## Fe2CoPt (space group Immm), (010) surface, 6.4 Å film
LDA results
density of states within about 0.2 eV of the Fermi level: 1.166 states/eV per atom
spin polarisation near the Fermi level: -68.00 %
largest spin moment on one atom: 2.843 μB

## rutile HfO2, (0 0 1) facet, 4.8 Å thick layer
PBE results
ionization energy: 4.76 eV

## Li2IrIn (space group F-43m), neutral In-on-Li antisite (next to 4 Ir and 4 Li), 32-atom cell, from the pure elements
PBE results
remark: doubtful: it includes the strain energy of another functional's geometry
formation energy: -0.03 eV

## Bi4SSb4Se3Te8, isolated sheet
HSEsol results
remark: doubtful
electron affinity: 4.16 eV

## Ta2O5 (space group Pmmn), (010) surface, 6.6 Å film
HSE06@PBE results
electron affinity: 3.08 eV
experiment: Ta2O5 (phase not stated): electron affinity = 3.2 eV

## BiFS2Sr, isolated sheet
PBEsol results
ionization energy: 5.14 eV

## Co4Pd3 (space group C2/m, No. 12), (1 0 0) facet, 5.2 Å thick layer
PBEsol results
surface energy: 2.27 J/m2

## Al6CuRu2 (space group C2/m, No. 12), (1 0 0) facet, 16.7 Å thick layer
r2SCAN results
density of states within about 0.2 eV of the Fermi level: 0.307 states/eV per atom

## HgP4 (space group P21/c), (010) surface, 15.6 Å film
r2SCAN results
electron affinity: 4.43 eV

## MoSSe (space group P-3m1, No. 164), isolated sheet, layer count 2
PET-MAD-S 1.6+D3(BJ) (machine-learned potential) results
cleavage energy: 0.48 J/m2

## scheelite-type GeO4Zr, (0 0 1) facet, 5.3 Å thick layer
HSE06@PBE results
calculated band gap: 5.56 eV

## Ga (space group Cmce), (001) surface, 9.0 Å film
PBEsol results
density of states within about 0.2 eV of the Fermi level: 0.280 states/eV per atom

## Au2NiPd2Pt3 (space group Fmm2, No. 42)
EAM (force field) results
bulk modulus: 216 GPa

## Ge2Ni3PdPt2Si (space group Pm, No. 6)
r2SCAN results
remark: doubtful: it includes the strain energy of another functional's geometry
energy of mixing from Pt3Ni3Ge2Si and Pd3Ni3Ge2Si in the Pm structure: -14.71 meV/atom

## Co3MoNiV (space group C2, No. 5)
WC results
net magnetic moment: 0.26 μB/atom

## Pt3Te2 (space group I4/mmm), sheet, 4 layers
PW91 results
calculated band gap: 0.00 eV

## AuPd (space group R-3m, No. 166), (10-10) facet, 4.9 Å thick layer
EAM (force field) results
surface energy: 1.32 J/m2

## Cd4HgTe5 (space group Cm, No. 8), Ga substituting for Cd (site 4 of 4), on 1 of 12 sublattice sites
PBE results
lattice constant a: 8.131 Å
lattice constant b: 4.694 Å
lattice constant c: 19.24 Å
mean distance from the doped site to its 4 nearest neighbours: 2.800 Å
change in volume per atom: 0.006 %

## hcp Cu (space group P63/mmc), (10-10) surface, 6.6 Å film
PBEsol results
mean distance to the nearest neighbour: 2.469 Å
distance between the film's outermost nuclei: 4.903 Å
shortest distance between two atoms: 2.457 Å

## NbS2Te2W (space group P-6m2, No. 187), Re substituting for W, on 1 of 4 sublattice sites
optB88-vdW results
remark: doubtful: the cells may differ in a second way, such as a distortion that only some of them made, so their differences needn't come from the stated change
density of states within about 0.4 eV of the Fermi level: 0.608 states/eV per atom

## SnSi5Ge6 (space group Pm)
GFN1-xTB (tight binding) results
remark: doubtful: the gap is so narrow that the bands may be inverted
mean electron effective mass: 0.34 m_e

## ZrTi2C (space group P63/mmc), (11-20) surface, 7.6 Å film
PBEsol results
mean distance to the nearest neighbour: 2.247 Å
distance between the film's outermost nuclei: 5.935 Å
shortest distance between two atoms: 1.995 Å

## Mn2AlB2 MAB phase (space group Cmmm), Br substituting for B, 1 in 10
MACE-MPA-0 (machine-learned potential) results
substitution energy: 7.99 eV

## Zr2SeTe3 (space group P3m1), neutral Cu interstitial, 24-atom cell, from the pure elements
LDA results
remark: doubtful: it includes the strain energy of another functional's geometry
formation energy: 0.28 eV

## Bi4P4S3Te3 (space group P2/m, No. 10)
PBEsol results
mean distance from Te to its 3 nearest neighbours: 2.861 Å
mean distance from S to its 3 nearest neighbours: 2.562 Å

## Sb2Se2Te (space group R3m, No. 160), isolated sheet, layer count 3
PBEsol+D3(BJ) results
calculated band gap: 0.00 eV

## Ge3Sn4 (space group C2/m, No. 12)
optB88-vdW results
calculated band gap: 0.00 eV

## HfO4Zr (space group Pc, No. 7), (0 1 0) facet, 5.0 Å thick layer
PBEsol results
mean distance to the nearest neighbour: 1.999 Å
distance between the film's outermost nuclei: 4.194 Å
shortest distance between two atoms: 1.947 Å

## CdP4Sb2Zn2 (space group P-42m, No. 111), Ga substituting for Cd, on 1 of 4 sublattice sites
LDA results
density of states within about 0.4 eV of the Fermi level: 0.244 states/eV per atom

## Nb2W3 (space group Fmmm, No. 69)
PET-MAD-S 1.6 (machine-learned potential) results
volume: 16.7 Å³/atom

## wurtzite BeSe (space group P6_3mc, No. 186), (11-20) facet, 7.3 Å thick layer
PBE results
ionization energy: 6.19 eV

## HgK4P2 (space group R-3m, No. 166)
r2SCAN results
lattice constant a: 5.654 Å
lattice constant c: 27.13 Å
experiment: a = 5.671 Å (single crystal, single-crystal X-ray diffraction)